Relaxed structures from a DFT study of K on C's site in Si2CN4 (Aea2)

They can include metastable forms and reference structures, such as a clean host or a free molecule. Learned potentials proposed many of the starting structures, and made any amorphous part.

A periodic cell (C11KN48Si24, charge -1), relaxed in r2SCAN with forces of up to 0.25 eV/Å left:
84
Lattice="10.9346 0 0 5.4673 -6.963 -7.2743 5.4673 6.963 -7.2743" pbc="T T T"
C 16.398 0 -14.287
N 13.831 -1.242 -11.894
N 18.917 1.23 -11.88
C 13.676 -0.05 -11.822
C 19.134 0.047 -11.816
N 19.316 -1.137 -11.667
N 13.549 1.141 -11.666
Si 7.651 -4.167 -9.694
Si 13.115 -4.112 -9.663
Si 8.767 4.11 -9.67
Si 14.216 4.175 -9.691
Si 15.92 -2.867 -9.634
Si 10.359 -2.818 -9.642
Si 11.521 2.8 -9.638
Si 16.89 2.888 -9.631
N 16.331 -1.203 -9.414
C 10.942 -0.008 -9.37
C 16.399 0.012 -9.429
N 16.467 1.228 -9.403
N 10.714 -1.192 -9.342
N 11.17 1.175 -9.324
N 17.046 -3.997 -8.931
N 11.597 -3.777 -8.914
N 8.835 -3.198 -8.911
N 14.354 -3.153 -8.927
N 7.523 3.167 -8.926
N 13.045 3.187 -8.911
N 10.28 3.763 -8.917
N 15.761 4.018 -8.933
Si 5.903 -4.7 -7.195
Si 11.45 -4.129 -7.24
Si 8.603 -2.911 -7.225
Si 14.262 -2.828 -7.23
Si 7.616 2.825 -7.234
Si 13.273 2.907 -7.224
Si 10.427 4.127 -7.247
Si 15.975 4.697 -7.199
N 5.65 -6.282 -6.963
N 11.162 -5.779 -6.983
N 14.029 -1.142 -6.974
C 8.038 -0.062 -6.998
C 13.838 0.057 -6.984
N 7.857 1.138 -7.001
N 10.697 5.78 -6.993
N 5.285 6.282 -7.005
N 8.209 -1.263 -6.943
N 13.655 1.256 -6.938
N 7.47 -3.999 -6.504
N 12.942 -3.686 -6.489
N 15.715 -3.397 -6.496
N 10.173 -3.226 -6.518
N 11.705 3.235 -6.516
N 6.162 3.385 -6.495
N 8.938 3.679 -6.493
N 14.409 3.991 -6.505
Si 4.977 -2.884 -4.87
Si 10.367 -2.844 -4.861
C 10.932 0.009 -4.853
Si 5.971 2.864 -4.871
Si 11.504 2.86 -4.86
Si 7.663 -4.235 -4.818
Si 13.126 -4.097 -4.823
N 10.712 -1.174 -4.753
N 11.148 1.193 -4.755
Si 8.739 4.093 -4.829
Si 14.224 4.23 -4.82
N 5.357 -1.218 -4.704
C 5.477 -0.011 -4.727
N 5.595 1.196 -4.708
N 11.616 -3.725 -4.054
N 3.445 -3.17 -4.075
N 8.878 -3.204 -4.089
N 7.503 3.15 -4.071
N 12.995 3.217 -4.091
N 10.255 3.747 -4.059
N 6.173 -3.818 -4.038
N 4.772 3.793 -4.04
N 8.194 -1.177 -2.308
N 2.698 1.174 -2.315
C 2.866 -0.015 -2.224
C 8.066 0.016 -2.21
N 2.958 -1.213 -2.107
K 10.922 0.026 -2.147
N 8.023 1.218 -2.085

A periodic cell (C11KN48Si24, charge +1), relaxed in r2SCAN with forces of up to 0.22 eV/Å left:
84
Lattice="10.9346 0 0 5.4673 -6.963 -7.2743 5.4673 6.963 -7.2743" pbc="T T T"
C 16.429 0.037 -14.293
K 11.094 -0.345 -13.226
N 13.394 1.215 -11.967
C 13.698 0.048 -11.899
N 13.878 -1.145 -11.828
N 8.769 -0.982 -11.66
C 19.223 0.13 -11.708
N 18.788 1.247 -11.693
N 10.835 1.242 -9.752
Si 11.42 2.838 -9.798
Si 13.224 -4.204 -9.733
Si 7.809 -4.007 -9.74
Si 10.565 -2.762 -9.685
Si 15.939 -2.773 -9.732
Si 16.993 2.874 -9.739
Si 14.16 4.078 -9.691
Si 8.776 4.245 -9.723
C 10.935 0.046 -9.597
N 16.221 -1.129 -9.452
C 16.45 0.054 -9.469
N 11.033 -1.149 -9.434
N 16.665 1.243 -9.417
N 17.224 -3.669 -8.997
N 14.449 -3.244 -8.992
N 9.02 -3.048 -8.969
N 12.956 3.004 -9.031
N 7.546 3.299 -8.97
N 15.712 3.749 -8.959
N 10.289 3.861 -8.978
N 11.726 -3.8 -8.948
Si 6.164 -4.034 -7.352
N 12.673 0.706 -7.418
Si 12.919 2.384 -7.424
Si 11.493 -4.135 -7.27
Si 14.216 -2.92 -7.333
Si 8.856 -2.692 -7.299
Si 7.758 2.91 -7.312
Si 15.694 3.461 -7.3
Si 10.481 4.195 -7.296
C 13.334 -0.289 -7.233
C 8.296 0.101 -7.07
N 8.18 1.3 -7.074
N 10.973 -5.718 -6.986
N 13.98 -1.286 -7.01
N 8.4 -1.099 -7.009
N 10.932 5.794 -6.983
N 4.98 -4.933 -6.602
N 7.642 -3.703 -6.585
N 14.408 2.594 -6.611
N 11.633 3.139 -6.564
N 8.933 3.911 -6.553
N 13.024 -3.848 -6.528
N 15.72 -3.287 -6.52
N 10.353 -3.053 -6.533
N 6.238 3.223 -6.521
N 14.439 4.284 -6.477
Si 7.7 -4.072 -4.9
Si 4.961 -2.755 -4.866
N 5.295 -1.12 -4.877
Si 11.593 2.896 -4.86
Si 8.824 4.193 -4.859
Si 13.149 -4.086 -4.835
Si 10.421 -2.697 -4.846
Si 6.096 2.841 -4.828
Si 14.34 4.33 -4.779
C 5.521 0.053 -4.723
N 10.674 -1.05 -4.56
C 11.02 0.107 -4.551
N 5.75 1.221 -4.544
N 11.368 1.262 -4.469
N 6.214 -3.64 -4.139
N 11.657 -3.636 -4.104
N 8.929 -3.178 -4.108
N 3.464 -3.133 -4.116
N 7.62 3.198 -4.123
N 13.079 3.388 -4.111
N 4.917 3.845 -4.084
N 10.344 3.848 -4.135
C 2.847 0.128 -2.251
N 8.085 1.121 -2.25
N 2.971 -1.073 -2.24
C 8.167 -0.082 -2.216
N 2.711 1.326 -2.186
N 8.237 -1.286 -2.128

A periodic cell (C11KN48Si24, charge +3, atomic moments summing to 1.4 μB), relaxed in r2SCAN with forces of up to 0.22 eV/Å left:
84
Lattice="10.9346 0 0 5.4673 -6.963 -7.2743 5.4673 6.963 -7.2743" pbc="T T T"
C 16.405 -0.003 -14.283
N 19.423 -1.179 -12.017
N 13.412 1.181 -12.028
C 13.655 0.006 -11.907
C 19.157 -0.008 -11.903
N 13.89 -1.165 -11.742
N 18.898 1.159 -11.744
Si 13.145 -4.165 -9.699
Si 7.736 -4.1 -9.714
Si 10.456 -2.804 -9.705
Si 15.861 -2.78 -9.716
Si 11.422 2.789 -9.7
Si 16.943 2.796 -9.713
Si 14.132 4.105 -9.714
Si 8.735 4.167 -9.7
N 10.92 -1.212 -9.464
C 10.942 -0.007 -9.484
N 16.276 -1.189 -9.36
C 16.399 0.011 -9.392
N 10.964 1.198 -9.437
N 16.521 1.211 -9.336
N 17.115 -3.772 -8.985
N 8.924 -3.112 -8.957
N 12.954 3.104 -8.956
N 10.245 3.815 -8.952
N 15.693 3.797 -8.986
N 11.631 -3.827 -8.95
N 14.367 -3.204 -8.943
N 7.504 3.218 -8.945
Si 11.448 -4.179 -7.268
Si 6.152 -3.901 -7.326
Si 14.101 -2.844 -7.296
Si 8.834 -2.723 -7.286
Si 13.041 2.721 -7.284
Si 7.774 2.846 -7.301
Si 15.722 3.905 -7.325
Si 10.426 4.172 -7.271
N 10.983 -5.762 -6.971
N 8.455 -1.107 -7.027
C 13.685 -0.063 -7.009
C 8.193 0.063 -7.022
N 13.419 1.105 -7.018
N 10.892 5.756 -6.986
N 13.975 -1.234 -6.923
N 7.905 1.235 -6.942
N 15.826 -4.865 -6.566
N 6.051 4.858 -6.555
N 12.975 -3.85 -6.518
N 7.579 -3.666 -6.529
N 15.656 -3.332 -6.492
N 10.306 -3.118 -6.52
N 11.568 3.115 -6.517
N 6.217 3.323 -6.494
N 14.294 3.668 -6.53
N 8.899 3.849 -6.518
Si 7.669 -4.139 -4.86
Si 14.209 4.136 -4.86
Si 13.122 -4.19 -4.83
Si 4.921 -2.818 -4.773
Si 10.405 -2.81 -4.833
N 5.342 -1.206 -4.806
C 5.478 -0.009 -4.808
N 5.615 1.188 -4.804
Si 6.022 2.804 -4.775
Si 11.465 2.815 -4.829
Si 8.747 4.189 -4.832
C 10.933 0.005 -4.557
N 10.75 -1.186 -4.487
N 11.115 1.195 -4.464
N 6.155 -3.774 -4.097
N 11.615 -3.788 -4.095
N 3.406 -3.184 -4.095
N 8.878 -3.19 -4.1
N 7.534 3.177 -4.095
N 12.994 3.196 -4.101
N 4.784 3.753 -4.099
N 10.257 3.799 -4.096
N 2.91 -1.149 -2.224
C 8.124 -0.046 -2.199
C 2.811 0.051 -2.199
N 8.06 1.156 -2.222
N 8.317 -1.236 -2.078
N 2.585 1.235 -2.078
K 10.929 0.005 -1.48

A periodic cell (C11KN48Si24, charge -2, atomic moments summing to 0.6 μB), relaxed in r2SCAN with forces of up to 0.26 eV/Å left:
84
Lattice="10.9346 0 0 5.4673 -6.963 -7.2743 5.4673 6.963 -7.2743" pbc="T T T"
C 16.367 0.059 -14.338
N 13.522 1.254 -11.951
C 19.158 -0.012 -11.901
N 18.872 1.158 -11.914
N 19.422 -1.187 -11.823
C 13.654 0.06 -11.84
N 13.833 -1.122 -11.645
Si 13.107 -4.159 -9.701
Si 7.673 -4.082 -9.671
Si 10.399 -2.821 -9.733
Si 15.859 -2.84 -9.655
Si 16.925 2.781 -9.732
Si 11.421 2.851 -9.704
Si 8.686 4.117 -9.702
Si 14.195 4.085 -9.67
N 10.848 -1.194 -9.584
C 10.951 0.007 -9.565
N 16.626 1.117 -9.631
C 16.43 -0.056 -9.479
N 11.073 1.206 -9.495
N 16.243 -1.237 -9.293
N 7.469 3.188 -8.984
N 11.6 -3.775 -8.935
N 17.077 -3.826 -8.934
N 14.323 -3.192 -8.948
N 8.876 -3.073 -8.948
N 12.919 3.201 -8.928
N 15.645 3.595 -8.915
N 10.203 3.797 -8.935
Si 11.404 -4.086 -7.257
Si 14.152 -2.797 -7.285
Si 8.718 -2.575 -7.281
Si 13.106 2.861 -7.253
Si 10.359 4.183 -7.258
Si 5.986 -4.142 -7.195
Si 7.398 3.214 -7.173
Si 15.99 3.751 -7.159
N 13.662 -1.182 -7.075
N 8.451 -0.948 -7.058
C 13.579 0.023 -7.062
C 8.33 0.286 -7.106
N 8.25 1.48 -7.114
N 10.855 5.818 -7.113
N 10.949 -5.697 -6.967
N 13.468 1.223 -6.994
N 6.404 4.715 -6.967
N 5.577 -5.636 -6.581
N 12.947 -3.785 -6.535
N 7.513 -3.569 -6.538
N 15.671 -3.075 -6.547
N 10.239 -3.038 -6.53
N 5.877 2.329 -6.478
N 11.598 3.232 -6.501
N 14.346 3.818 -6.532
N 8.888 3.919 -6.464
Si 13.096 -4.163 -4.867
Si 7.619 -4.087 -4.906
Si 4.882 -2.809 -4.863
Si 10.364 -2.777 -4.836
Si 5.969 2.592 -4.801
Si 11.433 2.883 -4.827
Si 14.229 4.132 -4.849
Si 8.673 4.225 -4.808
N 5.144 -1.165 -4.596
C 10.911 0.039 -4.573
N 11.088 1.231 -4.579
N 10.752 -1.156 -4.452
C 5.454 -0.037 -4.318
N 11.582 -3.771 -4.133
N 6.142 -3.691 -4.081
N 3.388 -3.223 -4.104
N 8.853 -3.149 -4.091
N 7.487 3.162 -4.105
N 12.956 3.227 -4.084
N 4.759 3.652 -4.093
N 10.213 3.824 -4.066
N 5.742 1.092 -3.977
N 2.935 -1.155 -2.269
C 2.836 0.047 -2.257
N 2.653 1.243 -2.17
N 8.457 -1.206 -2.103
C 8.218 -0.019 -2.149
N 8.064 1.178 -2.113
K 11.119 -0.332 -1.266

A periodic cell (C11KN48Si24, atomic moments summing to 0.6 μB), relaxed in r2SCAN with forces of up to 0.14 eV/Å left:
84
Lattice="10.9346 0 0 5.4673 -6.963 -7.2743 5.4673 6.963 -7.2743" pbc="T T T"
C 16.396 0.001 -14.285
N 13.826 -1.257 -11.907
N 18.907 1.238 -11.888
C 13.685 -0.065 -11.816
C 19.13 0.058 -11.815
N 19.333 -1.124 -11.673
N 13.56 1.127 -11.656
Si 7.658 -4.164 -9.697
Si 13.112 -4.109 -9.663
Si 8.774 4.105 -9.67
Si 14.211 4.18 -9.686
Si 10.36 -2.814 -9.644
Si 15.907 -2.844 -9.647
Si 11.525 2.793 -9.636
Si 16.899 2.888 -9.636
N 16.334 -1.192 -9.424
C 10.942 -0.009 -9.361
C 16.393 0.025 -9.433
N 16.45 1.24 -9.399
N 10.708 -1.192 -9.336
N 11.176 1.173 -9.311
N 17.043 -3.98 -8.933
N 11.594 -3.778 -8.92
N 8.835 -3.199 -8.911
N 14.349 -3.141 -8.929
N 7.528 3.16 -8.928
N 13.053 3.182 -8.911
N 10.289 3.765 -8.922
N 15.771 4.035 -8.919
Si 10.433 4.13 -7.252
Si 5.92 -4.624 -7.216
Si 11.444 -4.133 -7.246
Si 8.601 -2.919 -7.227
Si 14.249 -2.822 -7.234
Si 7.633 2.808 -7.242
Si 13.278 2.904 -7.228
Si 15.962 4.63 -7.2
N 5.333 6.313 -7.077
N 11.163 -5.779 -6.98
N 14.083 -1.134 -6.959
C 8 -0.083 -6.993
C 13.88 0.065 -6.973
N 7.817 1.117 -7.001
N 10.691 5.781 -6.992
N 8.165 -1.286 -6.931
N 13.692 1.264 -6.932
N 5.613 -6.326 -6.785
N 7.469 -4.048 -6.506
N 12.933 -3.676 -6.491
N 15.705 -3.446 -6.495
N 10.164 -3.232 -6.518
N 11.719 3.244 -6.524
N 6.177 3.417 -6.501
N 8.947 3.661 -6.497
N 14.413 4.023 -6.506
Si 4.981 -2.895 -4.863
Si 10.366 -2.838 -4.866
C 10.938 0.009 -4.878
Si 5.973 2.858 -4.871
Si 11.507 2.858 -4.874
Si 7.674 -4.253 -4.798
Si 13.123 -4.085 -4.824
N 10.702 -1.168 -4.761
C 5.478 -0.02 -4.761
N 5.574 1.191 -4.751
N 11.165 1.191 -4.782
Si 8.743 4.079 -4.835
Si 14.221 4.238 -4.804
N 5.38 -1.23 -4.739
N 11.615 -3.712 -4.054
N 3.45 -3.167 -4.076
N 8.879 -3.199 -4.083
N 7.502 3.136 -4.076
N 12.996 3.214 -4.092
N 10.26 3.741 -4.063
N 6.177 -3.834 -4.043
N 4.777 3.796 -4.048
N 8.209 -1.171 -2.269
N 2.639 1.165 -2.261
C 2.842 -0.023 -2.208
C 8.063 0.022 -2.191
K 10.875 0.119 -2.192
N 2.949 -1.22 -2.109
N 8.036 1.225 -2.068

A periodic cell (C11KN48Si24, charge +2, atomic moments summing to 0.7 μB), relaxed in r2SCAN with forces of up to 0.30 eV/Å left:
84
Lattice="10.9346 0 0 5.4673 -6.963 -7.2743 5.4673 6.963 -7.2743" pbc="T T T"
C 16.424 0.03 -14.293
K 11.13 -0.409 -12.999
N 13.433 1.212 -11.986
C 13.742 0.046 -11.909
N 13.896 -1.149 -11.835
C 19.211 0.123 -11.69
N 18.805 1.252 -11.7
N 8.739 -0.994 -11.62
Si 11.415 2.817 -9.8
Si 13.216 -4.206 -9.73
Si 7.815 -4.029 -9.743
Si 10.561 -2.778 -9.693
Si 15.92 -2.756 -9.75
N 10.839 1.221 -9.739
Si 16.985 2.877 -9.734
Si 14.154 4.089 -9.681
Si 8.766 4.238 -9.717
C 10.939 0.026 -9.578
C 16.443 0.057 -9.463
N 11.04 -1.169 -9.423
N 16.228 -1.131 -9.433
N 16.646 1.245 -9.423
N 17.202 -3.681 -9.012
N 14.438 -3.23 -8.988
N 9.019 -3.063 -8.97
N 12.949 3.006 -9.043
N 7.542 3.29 -8.968
N 10.288 3.849 -8.989
N 15.709 3.766 -8.965
N 11.718 -3.811 -8.944
Si 6.22 -3.925 -7.37
N 12.715 0.709 -7.427
Si 12.929 2.4 -7.429
Si 11.485 -4.152 -7.267
Si 14.161 -2.893 -7.345
Si 8.871 -2.681 -7.307
Si 7.752 2.913 -7.308
Si 15.689 3.489 -7.304
Si 10.484 4.192 -7.305
C 13.369 -0.278 -7.212
C 8.291 0.104 -7.069
N 8.16 1.299 -7.062
N 10.964 -5.724 -6.974
N 14.009 -1.278 -6.957
N 8.402 -1.097 -7.017
N 10.931 5.789 -6.991
N 7.653 -3.691 -6.556
N 14.409 2.621 -6.593
N 11.634 3.135 -6.572
N 8.937 3.911 -6.563
N 4.98 -4.85 -6.549
N 13.03 -3.871 -6.536
N 15.713 -3.337 -6.53
N 10.354 -3.052 -6.539
N 6.236 3.248 -6.517
N 14.424 4.312 -6.488
Si 7.731 -4.078 -4.871
Si 10.43 -2.692 -4.851
N 5.362 -1.146 -4.899
Si 11.59 2.887 -4.87
Si 8.823 4.181 -4.871
Si 13.135 -4.088 -4.835
Si 4.947 -2.749 -4.836
C 5.546 0.04 -4.75
Si 6.096 2.845 -4.832
Si 14.325 4.326 -4.772
N 10.675 -1.052 -4.558
C 11.016 0.106 -4.552
N 5.744 1.211 -4.58
N 11.363 1.26 -4.473
N 6.187 -3.712 -4.179
N 11.651 -3.64 -4.102
N 8.934 -3.154 -4.099
N 3.45 -3.129 -4.119
N 7.619 3.196 -4.12
N 13.069 3.374 -4.108
N 4.91 3.837 -4.091
N 10.339 3.838 -4.141
N 2.969 -1.083 -2.241
C 8.176 -0.073 -2.204
C 2.833 0.114 -2.241
N 8.117 1.133 -2.222
N 2.687 1.311 -2.166
N 8.229 -1.276 -2.124

A periodic cell (C11KN48Si24, charge -3), relaxed in r2SCAN with forces of up to 0.28 eV/Å left:
84
Lattice="10.9346 0 0 5.4673 -6.963 -7.2743 5.4673 6.963 -7.2743" pbc="T T T"
C 16.369 0.031 -14.36
K 11.156 -0.303 -12.78
N 19.351 -1.224 -11.954
C 19.12 -0.037 -11.967
N 18.973 1.161 -11.96
N 13.841 -1.163 -11.583
C 13.677 0.048 -11.502
N 13.449 1.223 -11.368
Si 10.399 -2.818 -9.799
N 10.942 -1.196 -9.805
Si 16.893 2.717 -9.765
Si 14.136 3.977 -9.762
Si 13.082 -4.241 -9.737
Si 7.689 -4.074 -9.668
Si 15.832 -2.901 -9.667
N 16.792 1.022 -9.656
Si 11.339 2.857 -9.734
Si 8.614 4.161 -9.723
C 10.915 0.006 -9.628
C 16.453 -0.119 -9.505
N 10.911 1.206 -9.505
N 16.142 -1.273 -9.323
N 11.573 -3.799 -8.983
N 14.303 -3.286 -8.974
N 8.874 -2.986 -9.002
N 7.407 3.216 -9.015
N 12.833 3.176 -8.953
N 15.553 3.431 -8.972
N 17.092 -3.812 -8.923
N 10.127 3.808 -8.945
N 9.11 -0.655 -7.451
Si 11.36 -4.1 -7.301
Si 14.145 -2.874 -7.317
Si 8.78 -2.311 -7.346
C 8.624 0.474 -7.267
Si 13.018 2.798 -7.299
Si 15.901 3.716 -7.256
Si 10.305 4.178 -7.268
Si 6.264 -3.795 -7.167
Si 7.34 3.283 -7.211
N 13.67 -1.243 -7.143
C 13.527 -0.046 -7.124
N 13.353 1.149 -7.057
N 8.267 1.599 -7.087
N 6.261 4.741 -7.056
N 10.885 5.786 -7.1
N 10.948 -5.726 -7.014
N 12.911 -3.824 -6.569
N 10.205 -3.062 -6.586
N 14.271 3.736 -6.572
N 15.628 -3.199 -6.548
N 7.405 -2.706 -6.482
N 5.858 2.354 -6.52
N 11.518 3.169 -6.519
N 8.81 4.023 -6.479
N 6.814 -5.154 -6.37
Si 7.484 -4.216 -5.078
Si 13.054 -4.164 -4.894
Si 10.284 -2.865 -4.88
Si 4.83 -2.817 -4.879
Si 5.947 2.573 -4.851
Si 14.165 4.062 -4.898
Si 11.396 2.791 -4.842
Si 8.662 4.214 -4.797
N 5.015 -1.15 -4.655
C 10.891 -0.05 -4.584
N 11.09 1.144 -4.576
N 10.709 -1.241 -4.519
C 5.373 -0.04 -4.381
N 11.525 -3.863 -4.178
N 8.791 -3.267 -4.17
N 4.73 3.652 -4.163
N 6.065 -3.687 -4.088
N 3.311 -3.192 -4.128
N 7.46 3.129 -4.136
N 12.912 3.193 -4.098
N 10.189 3.742 -4.074
N 5.693 1.082 -4.041
N 8.445 -1.292 -2.188
N 2.88 -1.131 -2.245
C 8.218 -0.106 -2.213
C 2.786 0.071 -2.243
N 8.018 1.092 -2.166
N 2.729 1.28 -2.225

A periodic cell (C11KN48Si24, charge +3), relaxed in HSE06 with forces of up to 0.11 eV/Å left:
84
Lattice="10.9346 0 0 5.4673 -6.963 -7.2743 5.4673 6.963 -7.2743" pbc="T T T"
C 16.404 -0.003 -14.286
N 19.426 -1.172 -12.026
N 13.407 1.174 -12.037
C 13.651 0.006 -11.917
C 19.161 -0.007 -11.913
N 13.889 -1.159 -11.762
N 18.902 1.154 -11.765
Si 13.151 -4.165 -9.695
Si 7.741 -4.1 -9.712
Si 10.457 -2.803 -9.7
Si 15.863 -2.779 -9.716
Si 11.42 2.79 -9.697
Si 16.94 2.795 -9.713
Si 14.128 4.103 -9.71
Si 8.729 4.167 -9.695
N 10.909 -1.205 -9.472
C 10.941 -0.006 -9.487
N 16.267 -1.182 -9.373
C 16.4 0.01 -9.4
N 10.972 1.192 -9.448
N 16.53 1.203 -9.351
N 17.121 -3.761 -8.985
N 8.93 -3.121 -8.951
N 12.947 3.111 -8.951
N 15.686 3.785 -8.984
N 11.64 -3.818 -8.947
N 14.375 -3.212 -8.938
N 7.495 3.226 -8.939
N 10.237 3.807 -8.947
Si 11.449 -4.177 -7.267
Si 6.159 -3.885 -7.323
Si 14.096 -2.843 -7.296
Si 8.837 -2.721 -7.285
Si 13.038 2.719 -7.282
Si 7.779 2.846 -7.301
Si 15.713 3.89 -7.32
Si 10.424 4.171 -7.269
N 10.994 -5.768 -6.982
N 8.477 -1.096 -7.036
C 13.668 -0.066 -7.013
C 8.212 0.066 -7.025
N 13.4 1.095 -7.028
N 7.922 1.232 -6.954
N 10.88 5.763 -6.995
N 13.96 -1.231 -6.935
N 15.826 -4.835 -6.561
N 12.974 -3.85 -6.515
N 7.586 -3.654 -6.517
N 15.651 -3.332 -6.488
N 10.304 -3.129 -6.517
N 11.57 3.125 -6.514
N 6.222 3.325 -6.49
N 14.287 3.657 -6.517
N 8.9 3.848 -6.513
N 6.048 4.829 -6.55
Si 7.674 -4.14 -4.852
Si 14.206 4.139 -4.851
Si 13.124 -4.189 -4.829
Si 4.921 -2.816 -4.768
Si 10.408 -2.812 -4.832
N 5.332 -1.198 -4.793
C 5.475 -0.008 -4.793
N 5.619 1.183 -4.792
Si 6.021 2.803 -4.77
Si 11.464 2.815 -4.828
Si 8.747 4.187 -4.828
C 10.934 0.003 -4.568
N 10.746 -1.181 -4.504
N 11.122 1.187 -4.484
N 6.158 -3.77 -4.093
N 11.62 -3.783 -4.092
N 3.408 -3.191 -4.088
N 8.887 -3.199 -4.094
N 7.533 3.183 -4.09
N 12.986 3.204 -4.095
N 4.782 3.752 -4.094
N 10.253 3.791 -4.093
N 2.914 -1.143 -2.222
C 2.808 0.05 -2.194
C 8.128 -0.047 -2.194
N 8.054 1.149 -2.219
N 8.321 -1.231 -2.088
N 2.585 1.23 -2.087
K 10.929 0.004 -1.457

A periodic cell (C11KN48Si24, charge +2, net moment 1 μB), relaxed in HSE06 with forces of up to 0.11 eV/Å left:
84
Lattice="10.9346 0 0 5.4673 -6.963 -7.2743 5.4673 6.963 -7.2743" pbc="T T T"
C 16.431 0.022 -14.301
K 11.113 -0.415 -13.054
N 13.429 1.209 -12.008
N 13.891 -1.14 -11.852
C 13.73 0.047 -11.924
C 19.214 0.122 -11.7
N 18.822 1.248 -11.724
N 19.666 -0.993 -11.631
Si 15.918 -2.75 -9.752
Si 11.415 2.816 -9.79
Si 13.221 -4.207 -9.729
Si 7.81 -4.036 -9.744
Si 10.56 -2.779 -9.684
N 10.858 1.214 -9.726
Si 16.983 2.873 -9.736
Si 14.161 4.094 -9.675
Si 8.76 4.237 -9.71
C 10.941 0.025 -9.569
C 16.439 0.057 -9.471
N 11.024 -1.166 -9.422
N 16.222 -1.123 -9.444
N 16.647 1.238 -9.44
N 17.205 -3.663 -9.008
N 14.442 -3.229 -8.982
N 9.018 -3.083 -8.963
N 12.949 3.019 -9.035
N 7.537 3.285 -8.968
N 10.28 3.843 -8.986
N 15.71 3.75 -8.954
N 11.726 -3.807 -8.942
Si 6.223 -3.882 -7.368
N 12.738 0.716 -7.429
Si 12.931 2.407 -7.423
Si 11.488 -4.159 -7.268
Si 14.153 -2.877 -7.345
Si 8.883 -2.681 -7.303
Si 7.751 2.904 -7.309
Si 15.698 3.48 -7.295
Si 10.479 4.186 -7.302
C 13.382 -0.268 -7.213
C 8.299 0.102 -7.078
N 8.157 1.289 -7.072
N 10.989 -5.739 -6.985
N 14.018 -1.264 -6.964
N 8.426 -1.091 -7.035
N 10.921 5.788 -7.007
N 4.98 -4.812 -6.559
N 7.651 -3.672 -6.55
N 14.402 2.645 -6.591
N 11.631 3.134 -6.567
N 8.934 3.897 -6.558
N 13.026 -3.853 -6.53
N 15.707 -3.33 -6.522
N 10.356 -3.071 -6.527
N 6.239 3.235 -6.51
N 14.426 4.28 -6.473
Si 7.73 -4.076 -4.868
N 5.355 -1.141 -4.894
Si 11.583 2.885 -4.865
Si 8.815 4.182 -4.87
Si 13.139 -4.087 -4.831
Si 4.954 -2.744 -4.819
Si 10.428 -2.695 -4.841
Si 6.09 2.84 -4.826
Si 14.322 4.323 -4.767
C 5.541 0.039 -4.746
N 10.682 -1.051 -4.569
C 11.014 0.102 -4.559
N 5.739 1.203 -4.583
N 11.351 1.253 -4.486
N 6.189 -3.716 -4.167
N 11.654 -3.645 -4.102
N 8.932 -3.159 -4.091
N 3.454 -3.128 -4.114
N 7.612 3.197 -4.117
N 13.065 3.37 -4.105
N 4.905 3.834 -4.081
N 10.331 3.838 -4.14
N 2.96 -1.081 -2.233
C 8.192 -0.068 -2.199
C 2.813 0.108 -2.23
N 8.126 1.132 -2.218
N 2.656 1.298 -2.162
N 8.255 -1.263 -2.126

A periodic cell (C11KN48Si24, charge +1), relaxed in HSE06 with forces of up to 0.20 eV/Å left:
84
Lattice="10.9346 0 0 5.4673 -6.963 -7.2743 5.4673 6.963 -7.2743" pbc="T T T"
C 16.432 0.033 -14.305
K 11.06 -0.303 -13.217
N 13.407 1.214 -11.987
N 13.887 -1.134 -11.854
C 13.702 0.052 -11.918
N 19.683 -0.983 -11.67
C 19.216 0.127 -11.718
N 18.795 1.242 -11.717
Si 11.42 2.841 -9.794
Si 13.229 -4.202 -9.727
Si 7.808 -4.015 -9.732
Si 10.567 -2.764 -9.686
Si 15.939 -2.769 -9.733
N 10.856 1.236 -9.743
Si 16.992 2.869 -9.736
Si 14.16 4.082 -9.686
Si 8.766 4.241 -9.714
C 10.938 0.046 -9.589
N 16.214 -1.122 -9.467
C 16.444 0.054 -9.478
N 11.019 -1.145 -9.438
N 16.663 1.235 -9.433
N 17.226 -3.656 -8.993
N 14.454 -3.243 -8.988
N 9.029 -3.066 -8.965
N 12.951 3.02 -9.024
N 7.541 3.291 -8.961
N 15.711 3.743 -8.958
N 10.281 3.856 -8.976
N 11.732 -3.793 -8.944
Si 6.166 -4.024 -7.351
N 12.691 0.71 -7.425
Si 12.922 2.39 -7.42
Si 11.499 -4.138 -7.268
Si 14.216 -2.918 -7.33
Si 8.855 -2.698 -7.299
Si 7.761 2.903 -7.304
Si 15.702 3.458 -7.302
Si 10.481 4.192 -7.296
C 13.337 -0.286 -7.241
C 8.311 0.099 -7.08
N 8.184 1.29 -7.083
N 10.996 -5.728 -7.005
N 13.969 -1.283 -7.025
N 8.43 -1.092 -7.03
N 10.92 5.798 -7
N 4.977 -4.903 -6.606
N 7.636 -3.691 -6.574
N 14.401 2.629 -6.6
N 11.634 3.141 -6.56
N 8.937 3.906 -6.552
N 13.025 -3.846 -6.526
N 15.716 -3.292 -6.51
N 10.348 -3.066 -6.534
N 6.241 3.216 -6.515
N 14.435 4.253 -6.476
Si 7.704 -4.069 -4.892
Si 4.957 -2.753 -4.855
Si 11.589 2.89 -4.858
Si 8.82 4.194 -4.861
Si 13.152 -4.085 -4.835
Si 10.428 -2.703 -4.849
N 5.283 -1.112 -4.843
Si 6.097 2.839 -4.822
Si 14.334 4.326 -4.771
C 5.512 0.055 -4.704
N 10.684 -1.053 -4.572
C 11.02 0.1 -4.56
N 5.745 1.218 -4.539
N 11.359 1.251 -4.487
N 6.214 -3.642 -4.136
N 11.66 -3.643 -4.101
N 8.935 -3.17 -4.102
N 3.463 -3.135 -4.106
N 7.62 3.201 -4.116
N 13.075 3.375 -4.104
N 4.916 3.845 -4.084
N 10.339 3.845 -4.134
N 2.954 -1.076 -2.23
C 8.187 -0.074 -2.21
C 2.822 0.118 -2.239
N 8.092 1.121 -2.245
N 2.679 1.309 -2.184
N 8.273 -1.27 -2.129
